Yb2O2Se (P-3m1): theory against experiment

### Lattice constant c
| source | value | notes |
|---|---|---|
| HSE06 | 6.669 Å | calculated |
| measured | 6.675 Å | single crystal, 100 K, single-crystal X-ray diffraction |
| measured | 6.697 Å | diffraction |

### Lattice constant a
| source | value | notes |
|---|---|---|
| HSE06 | 3.732 Å | calculated |
| PBEsol | 3.713 Å | calculated |
| measured | 3.761 Å | diffraction |
| measured | 3.754 Å | single crystal, 100 K, single-crystal X-ray diffraction |

### Volume
| source | value | notes |
|---|---|---|
| LAK | 16.62 Å³/atom | calculated |
| HSE06 | 16.09 Å³/atom | calculated |
| GAM | 16.87 Å³/atom | calculated |
| PBEsol | 15.86 Å³/atom | calculated |
| r²SCAN | 16.63 Å³/atom | calculated |
| measured | 16.41 Å³/atom | diffraction |